compound & symmetry & system & experiment & method & remark & computed band gap [eV] \\
\hline
α-SnO & P4/nmm & sheet, 1 layer & SnO (P4/nmm): optical gap 4.2 eV (nanostructure, 1 layer, electron energy-loss onset) & LDA & - & 2.93 \\
Si3Ge2Sn & P3m1 & (11-20) surface, 4.0 Å film, hydrogen-capped & - & PBE & - & 2.05 \\
hafnium zirconium oxide HfZrO$_{4}$ & Pmmn & (100) facet, slab thickness = 3.5 Å & - & LDA & - & 3.56 \\
AlGa$_{3}$PAs$_{3}$ & Cm & (010) facet, slab thickness = 9.9 Å & - & r2SCAN & - & 1.13 \\
AgHgLi$_{6}$ intermetallic & P4/mmm & - & - & r2SCAN & - & 0.00 \\
monoclinic HfO$_{2}$ & - & (010) facet, slab thickness = 7.8 Å & bulk HfO2 (monoclinic, P21/c): band gap 5.7 eV & PBE & - & 1.86 \\
thortveitite-type In$_{2}$Si$_{2}$O$_{7}$ & - & - & - & GW (G₀W₀@PBEsol) & - & 5.26 \\
Ge$_{3}$N$_{4}$ & I$\bar{4}$3d & - & - & r2SCAN & - & 2.39 \\
Zr$_{6}$CN$_{5}$ & Cmmm & (010) facet, slab thickness = 13.7 Å & - & PBE & - & 0.00 \\
ZnMgGeSiO$_{6}$ & R3 & - & - & HSE06@PBE & - & 5.20 \\
Mg$_{6}$SiSn$_{2}$ & Immm & (001) facet, slab thickness = 21.0 Å & - & HSE06 & - & 0.47 \\
magnesium tantalum oxide MgTa$_{2}$O$_{6}$ & Pmn2$_{1}$ & - & MgTa2O6 (P42/mnm): optical gap 4.28 eV (at an unstated temperature, from the absorption edge in transmission, on a single crystal) & HSE06@PBE & - & 5.06 \\
bismuth aluminum oxide BiAlO$_{3}$ & P4mm & - & - & PBEsol & - & 1.84 \\
gallium aluminum arsenide GaAlAs$_{2}$ & Pmn2$_{1}$ & - & - & HSE06 & - & 1.74 \\
AlCl3 & No. 12 & sheet, 4-layer slab & - & PBE+D3(BJ) & - & 5.19 \\
chromium niobium selenide CrNbSe$_{4}$ & P2/m & - & - & rev-vdW-DF2 & - & 0.00 \\
Cd4HgSSe4 & Cm & - & - & HSE06 & - & 1.02 \\
thortveitite-type Mg$_{2}$As$_{2}$O$_{7}$ & C2/m & (110) facet, slab thickness = 15.3 Å & - & HSE06@PBE & doubtful: the cells may differ in a second way, such as a distortion that only some of them made, so their differences needn't come from the stated change & 5.46 \\
rubidium sodium titanium oxide RbNaTiO$_{3}$ & C2/c & - & - & r2SCAN & - & 4.08 \\
FeMo2 & P-3m1 & (11-20) surface, 4.3 Å film & - & PW91 & - & 0.00 \\
β-Sn$_{3}$N$_{4}$ & - & - & Sn3N4 (γ, spinel, Fd-3m): band gap 1.55 eV & HSE06 & - & 1.37 \\
Mg$_{3}$Br$_{4}$Cl$_{2}$ & - & 2D form & - & HSE06 & - & 6.47 \\
Mg3SSe2 & P3m1 & (11-20) surface, 4.1 Å film & - & rSCAN & - & 3.30 \\
SiGe3C4 & - & sheet & - & revTPSS & - & 2.30 \\